First-principles data

crystal, symmetry, case, functional, remark, result, experimental value
cubic Ta3WC4, Pm-3m, -, PET-MAD-S 1.6 (machine-learned potential), -, formation enthalpy -0.48 eV per atom, -
tetragonal NiPtRu6, P4/nmm, -, SevenNet-0 (machine-learned potential), without LO-TO splitting, maximum zone-center phonon frequency (no LO-TO splitting) 229 cm^-1, -
rhombohedral Mg2Ir3Ga, R-3m, -, SevenNet-l3i5 (machine-learned potential), -, lowest optical-branch frequency at the BZ center (negative for an imaginary mode) 40.82 cm^-1, -
monoclinic SnF4, C2/c, at a pressure of 4 GPa, vdW-DF, -, cell volume per atom 11.7 Å^3/atom, SnF4 (I4/mmm) at ambient pressure: volume = 13.01 Å³/atom (diffraction)
Mn3PtPdNi7, Pmmm, at 1.5 GPa, DFT (LDA), -, average DOS within approximately ±0.4 eV of the Fermi level 1.217 states/eV per atom; electron spin polarization in an energy window around EF 22.63 %; highest spin magnetic moment among all atomic sites 3.065 μ_B, -
rhombohedral VCrO2, R-3m, spin-parallel state, DFT (PBEsol), -, cell parameter a 2.748 angstrom; lattice constant c 18.53 angstrom; mass per unit volume 5.548 g/cm^3; average nearest-neighbor distance ⟨dNN⟩ 1.918 angstrom, -
CuAuSn8, C222, -0.8% biaxial strain in the (010) plane, DFT (PBEsol), -, cell volume per atom 23.9 Å^3/atom, -
monoclinic Mg2CdZnS4, Cm, R3m ordered phase, hybrid DFT (HSE06), -, cell parameter a 6.924 angstrom; cell length b 3.998 angstrom; lattice constant c 13.29 angstrom; mass per unit volume 3.250 g/cm^3; average nearest-neighbor distance ⟨dNN⟩ 2.424 angstrom, -
CuIn3Sb2Te2, P-4m2, -, hybrid DFT (HSE06), -, theoretical band-gap energy 0.48 eV, -
TlHgBr3, Pm-3m, -, optB86b-vdW, -, average DOS within approximately ±0.2 eV of the Fermi level 0.168 states/eV per atom, -
V2MoAl, P42/mmc, -, DFT (r2SCAN), doubtful: two programs disagree under PBEsol, real part of the complex refractive index at 589 nm 3.804; extinction coefficient κ (λ = 589 nm) 3.768; extinction coefficient κ (λ = 193 nm) 2.154, -
orthorhombic KTlCdSnS4, I222, -, DFT (r2SCAN), -, VRH shear modulus G 14.51 GPa; modulus of elasticity (Hill average) 37.27 GPa; νH 0.284; polycrystalline longitudinal sound velocity 3.158 km s⁻¹; isotropic aggregate VS 1.733 km s⁻¹, -
orthorhombic TaFeNi2, Amm2, -, DFT (r2SCAN), -, average DOS within approximately ±0.2 eV of the Fermi level 0.692 states/eV per atom; electron spin polarization in an energy window around EF -45.72 %; highest spin magnetic moment among all atomic sites 1.999 μ_B, -
monoclinic C6H4S4, P21/c, at a pressure of 1.5 GPa, PET-MAD-S 1.6+D3(BJ) (machine-learned potential), -, cell volume per atom 12.2 Å^3/atom, "C6H4S4 (P21/c) at ambient pressure: volume = 13.96 Å³/atom (150 K, diffraction)"
monoclinic Cr2Ga2SeS5, Cm, NM calculation, DFT (r2SCAN), doubtful: it includes the strain energy of another functional's geometry, ΔE vs. ferromagnetic start 2070 meV per Cr atom, -
tetragonal Mn2Ir4TlAl, P4/mmm, -, rVV10, not the ground state, cell volume per atom 15.3 Å^3/atom, -
trigonal Pd2Zn3, P-3m1, "(0001) in-plane biaxial strain of +3%, no out-of-plane cell relaxation", SCAN, -, average DOS within approximately ±0.2 eV of the Fermi level 0.354 states/eV per atom, -
orthorhombic Ca2Pt2Li, Immm, -, PET-OMat-S (machine-learned potential), without LO-TO splitting, maximum zone-center phonon frequency (no LO-TO splitting) 428 cm^-1, -
monoclinic Cd3Mg3Se2Te4, Cm, -, hybrid DFT (HSE06), -, cell volume per atom 32.2 Å^3/atom, -
tetragonal Fe5RhPt2, I4/mmm, "biaxial ε∥ = +2%, (001) plane", PBEsol+DMFT, -, largest screened d-shell local moment in the paramagnetic phase 2.276 μ_B; largest instantaneous d-shell moment m_inst 2.643 μ_B, -
tetragonal MgC2, P42/mnm, "(100) in-plane biaxial strain of +3%, no out-of-plane cell relaxation", hybrid DFT (HSE06), -, average nearest-neighbor distance ⟨dNN⟩ 1.563 angstrom; shortest bond length from C to its first coordination sphere 1.248 angstrom; longest C–neighbour distance in the first coordination sphere 1.248 angstrom, -
paramontroseite VO2, -, "biaxial ε∥ = -1.6%, (010) plane", DFT (r2SCAN), -, magnetic moment per atom 0.33 Bohr magnetons per atom, -
hexagonal Co2Au2GaSb, P-6m2, -, DFT (PBEsol), -, cell volume per atom 15.0 Å^3/atom, -
Sc2C, P-3m1, -1.5% biaxial strain in the (0001) plane, DFT (PBEsol), -, cell volume per atom 17.0 Å^3/atom, -
rhombohedral Ga7P2As3Sb2, R3m, -, DFT (r2SCAN), -, mass per unit volume 5.098 g/cm^3; average nearest-neighbor distance ⟨dNN⟩ 2.442 angstrom; cell parameter a 4.059 angstrom; lattice constant c 69.74 angstrom; average distance from the Ga site to its 4 nearest neighbors 2.489 angstrom, -
trigonal PtAl5, P-3m1, -, MN12-SX, -, average DOS within approximately ±0.2 eV of the Fermi level 0.319 states/eV per atom, -
ScAg3As2O8, C2/m, +2.4% biaxial strain in the (100) plane, v2-sregTM, doubtful, orientationally averaged effective hole mass (harmonic average) 3.830 m₀, -
orthorhombic Cu2ZnSiS4, Pmn21, -, hybrid DFT (HSE06), -, longest Zn–neighbour distance in the first coordination sphere 2.383 angstrom, -
BaCuGa2, Cmcm, -, DFT (PBEsol), -, formation enthalpy -0.38 eV per atom, -
rhombohedral AgAl4, R-3m, -2.4% uniaxial deformation along [1-100], r2SCAN+SOC, -, average DOS within approximately ±0.2 eV of the Fermi level 0.286 states/eV per atom, -
tetragonal Lu4ZrAg5, P4/mmm, -, DFT (r2SCAN), -, formation enthalpy -0.24 eV per atom, -
trigonal ScAl5B2N8, P3m1, -, DFT (LDA), -, theoretical min. direct gap 2.190 eV, -